First-principles data

DFT-r2SCAN run on AlGeS in R-3m finished: bulk modulus B = 31 GPa
DFT-r2SCAN run on BaLaF5 in C2/c finished: rigidity modulus = 17 GPa, Young's modulus E = 47 GPa
r2SCAN+rVV10 run on rhombohedral KInO2 in R-3m, No. 166 finished: formation energy per atom = -1.88 eV atom⁻¹
r2SCAN+rVV10 run on tetragonal MnAl2Te4 in I-42m, No. 121 finished: formation energy per atom = -0.54 eV atom⁻¹
DFT-r2SCAN run on gamma-Be2(BO3)F finished: mass density = 2.24 g/cm3, energy of cohesion = 6.32 eV atom⁻¹
r2SCAN+U run on Mg3NiO4 in Pm-3m finished: mass density = 4.38 g/cm3, decomposition energy ΔEd (compound minus competing phases) = -5 meV per atom
DFT-r2SCAN run on rhombohedral Ta5Ga2C3 in R-3m, No. 166 finished: rigidity modulus = 142 GPa, Young's modulus E = 354 GPa
r2SCAN+rVV10 run on orthorhombic CdInSbTe in Pmn21, No. 31 finished: mass density = 5.71 g/cm3, decomposition energy ΔEd (compound minus competing phases) = 15 meV per atom, energy of cohesion = 2.66 eV atom⁻¹
diffusion Monte Carlo on cohesion (with LDA's fixed nodes) run on NiAs-type BaO in P63/mmc finished: cohesive energy E_coh from diffusion quantum Monte Carlo = 5.05 eV atom⁻¹ [lab value: BaO (Fm-3m): cohesive energy 235 kcal/mol, or 5.095 eV per atom (atomization energy per formula unit)]
DFT-r2SCAN run on monoclinic SrFe2Ge2 in C2/m, No. 12 finished: magnetic moment per atom = 0.00 μB per atom
DFT-r2SCAN run on rhombohedral Fe6Ga(11-20) slab in R-3m, No. 166 finished: WF = 4.73 eV
DFT-r2SCAN run on monoclinic ScMo2O6 in P21/c, No. 14 finished: magnetic moment per atom = 0.06 μB per atom
DFT-r2SCAN run on tetragonal Cs2AgF6 in I4/mmm, No. 139 finished: mass density = 4.36 g/cm3, decomposition energy ΔEd (compound minus competing phases) = -33 meV per atom, energy of cohesion = 3.07 eV atom⁻¹
derived from G0W0@HSE06 run on tetragonal Ba2TeF2 in I4/mmm, No. 139 finished: band gap increase from HSE06 to G0W0 = 1.12 eV
DFT-HSE06 run on Li3Ba3Cu4N4 in Immm finished: theoretical bandgap = 0.00 eV
r2SCAN+rVV10 run on α-sodium aluminum hexahydride finished: energy cost of H2 loss = 0.65 eV per molecule
DFT-r2SCAN run on orthorhombic Li3Ni4Cu in Pmna, No. 53 finished: formation energy per atom = 0.03 eV atom⁻¹
r2SCAN+rVV10 run on Na3(BH4)2 in R-3m finished: magnetic moment per atom = 0.00 μB per atom
G0W0@r2SCAN (with r2SCAN's spin-orbit coupling added) run on monoclinic Y4Ga2O9 in P21/c, No. 14 finished: theoretical minimum direct band gap (G0W0+SOC) = 6.03 eV, theoretical G0W0+SOC direct–fundamental gap difference = 0.00 eV
r2SCAN+rVV10 run on cubic Ca6HfSe8 in Fm-3m, No. 225 finished: magnetic moment per atom = 0.00 μB per atom
DFT-r2SCAN run on tetragonal Sc2Co in I4/mcm, No. 140, spin-paired calculation finished: formation energy per atom = -0.12 eV atom⁻¹ [lab value: Sc2Co (I4/mcm): formation enthalpy -80.2 kJ/mol (give or take 0.02, by direct synthesis calorimetry)]
r2SCAN+U run on orthorhombic perovskite TbRhO3(011) slab (remark: may be polar) finished: γ_surf = 2.06 J m⁻²
derived from G0W0@HSE06 run on ZnAlSbTe in R3m finished: band gap increase from HSE06 to G0W0 = 0.43 eV
DFT-r2SCAN run on tetragonal Zr3Te2 in I4/mmm, No. 139 finished: formation energy per atom = -0.84 eV atom⁻¹